CoMn (P-6m2, no. 187) by DFT-LDA (remark: doubtful) => N(E) within ~0.2 eV of E$_{F}$ 1.355 states/eV per atom, mean Fermi velocity ⟨v$_{F}$⟩ 3.079 10⁵ m/s
AgAu2Sn (F-43m) by DFT (PBE) (remark: doubtful) => N(E) within ~0.2 eV of E$_{F}$ 0.263 states/eV per atom
Na$_{4}$MgAu (I422, no. 97), +3% (110) biaxial strain by DFT (PBE) => N(E) within ~0.2 eV of E$_{F}$ 0.405 states/eV per atom, strain energy 6.072 meV atom⁻¹, ⟨σ$_{∥}$⟩ (tension positive) 1.059 GPa
RuCoNi$_{2}$Al$_{4}$ (R-3m, no. 166), +1.6% (0001) biaxial strain by revPBE => N(E) within ~0.2 eV of E$_{F}$ 0.447 states/eV per atom, spin polarization near the Fermi level 13.48 %, highest spin moment of any atom 0.821 Bohr magnetons
Ta$_{2}$CrN$_{3}$ (Immm, no. 71) by r²SCAN+rVV10 => N(E) within ~0.2 eV of E$_{F}$ 0.419 states/eV per atom, spin polarization near the Fermi level 34.83 %, highest spin moment of any atom 2.932 Bohr magnetons
Ni$_{2}$Al (P-3m1, no. 164) by DFT (r2SCAN) => N(E) within ~0.2 eV of E$_{F}$ 0.561 states/eV per atom
WGeSi (I4mm, no. 107) by revPBE => N(E) within ~0.2 eV of E$_{F}$ 0.168 states/eV per atom, mean Fermi velocity ⟨v$_{F}$⟩ 4.857 10⁵ m/s
Cu$_{3}$Ge (copper germanide) (Pm-3m, no. 221) by DFT-LDA => N(E) within ~0.2 eV of E$_{F}$ 0.298 states/eV per atom, mean Fermi velocity ⟨v$_{F}$⟩ 10.11 10⁵ m/s
HfSi (hafnium monosilicide) (Cmmm, no. 65) by LAK => N(E) within ~0.2 eV of E$_{F}$ 0.378 states/eV per atom, mean Fermi velocity ⟨v$_{F}$⟩ 6.022 10⁵ m/s
Ba$_{2}$SnPbO$_{6}$ (P4/mmm, no. 123) by LAK (remark: doubtful) => N(E) within ~0.2 eV of E$_{F}$ 0.014 states/eV per atom
PtAgCuAl (Pmmm, no. 47), -1.6% uniaxial strain parallel to [010] by LAK => N(E) within ~0.2 eV of E$_{F}$ 0.341 states/eV per atom, mean Fermi velocity ⟨v$_{F}$⟩ 7.850 10⁵ m/s
rhombohedral Sb (R-3m), +1% uniaxial strain along [11-20] by DFT (PBEsol) (remark: doubtful) => N(E) within ~0.2 eV of E$_{F}$ 0.085 states/eV per atom
Fe$_{3}$CoPt$_{3}$ (Cm, no. 8) by DFT (r2SCAN) => N(E) within ~0.2 eV of E$_{F}$ 0.702 states/eV per atom, spin polarization near the Fermi level -60.26 %, highest spin moment of any atom 3.099 Bohr magnetons
Ta$_{2}$NbN$_{3}$ (P-6, no. 174), -0.5% (10-10) biaxial strain by DFT-LDA (remark: doubtful) => N(E) within ~0.2 eV of E$_{F}$ 0.107 states/eV per atom
NaAu4Bi2 (R-3m) by DFT (PBE) => N(E) within ~0.2 eV of E$_{F}$ 0.286 states/eV per atom
trigonal MoVSSe₃ (No. 156) by DFT (PBE) => N(E) within ~0.2 eV of E$_{F}$ 0.159 states/eV per atom, spin polarization near the Fermi level -27.91 %, highest spin moment of any atom 1.134 Bohr magnetons
TiNbCSi (R3m, no. 160), pressurized to 2.5 GPa by DFT (PBE) => N(E) within ~0.2 eV of E$_{F}$ 0.606 states/eV per atom, mean Fermi velocity ⟨v$_{F}$⟩ 4.112 10⁵ m/s
NbB$_{2}$ (niobium diboride) (P6/mmm, no. 191), pressurized to 16 GPa by DFT (PBEsol) => N(E) within ~0.2 eV of E$_{F}$ 0.312 states/eV per atom, mean Fermi velocity ⟨v$_{F}$⟩ 8.715 10⁵ m/s
half-Heusler CoMnSb by DFT (PBEsol) => N(E) within ~0.2 eV of E$_{F}$ 0.531 states/eV per atom, mean Fermi velocity ⟨v$_{F}$⟩ 3.606 10⁵ m/s, spin polarization near the Fermi level 96.49 %, highest spin moment of any atom 3.056 Bohr magnetons, free-carrier plasma energy averaged over all directions 3.581 eV, ⟨ρλ⟩ (orientational average) 14.82 10⁻¹⁶ Ω m²
RuRhCo$_{2}$ (P3m1, no. 156), +0.75% (0001) biaxial strain by PW91 => N(E) within ~0.2 eV of E$_{F}$ 1.059 states/eV per atom, mean Fermi velocity ⟨v$_{F}$⟩ 3.626 10⁵ m/s, spin polarization near the Fermi level -9.50 %, highest spin moment of any atom 1.690 Bohr magnetons
fluorite-type nickel disilicide, -4.5% uniaxial strain parallel to [001] by DFT (PBEsol) => N(E) within ~0.2 eV of E$_{F}$ 0.290 states/eV per atom, mean Fermi velocity ⟨v$_{F}$⟩ 6.518 10⁵ m/s, strain energy 6.470 meV atom⁻¹, stress along the uniaxial loading direction (positive for tension) -3.859 GPa
PdTe2 (P-3m1) by rev-vdW-DF2 => N(E) within ~0.2 eV of E$_{F}$ 0.498 states/eV per atom, mean Fermi velocity ⟨v$_{F}$⟩ 6.496 10⁵ m/s, free-carrier plasma energy averaged over all directions 5.567 eV, intraband plasma energy for polarisation parallel to the basal plane 5.769 eV, bare c-axis plasma frequency ω$_{p}$,c 5.139 eV, ⟨ρλ⟩ (orientational average) 13.17 10⁻¹⁶ Ω m² [observed: plasma energy = 4.5 eV (in the basal plane, 10 K, infrared reflectivity), plasma energy = 4.5 eV (roughly, in the basal plane, at a low temperature, from the optical conductivity's spectral weight, on a single crystal)]
Co$_{2}$Pd (Immm, no. 71) by DFT (PBEsol) => N(E) within ~0.2 eV of E$_{F}$ 1.108 states/eV per atom, mean Fermi velocity ⟨v$_{F}$⟩ 2.883 10⁵ m/s, spin polarization near the Fermi level -75.97 %, highest spin moment of any atom 1.757 Bohr magnetons
TaNb$_{2}$C$_{3}$ (Immm, no. 71) by DFT (PBE) => N(E) within ~0.2 eV of E$_{F}$ 0.338 states/eV per atom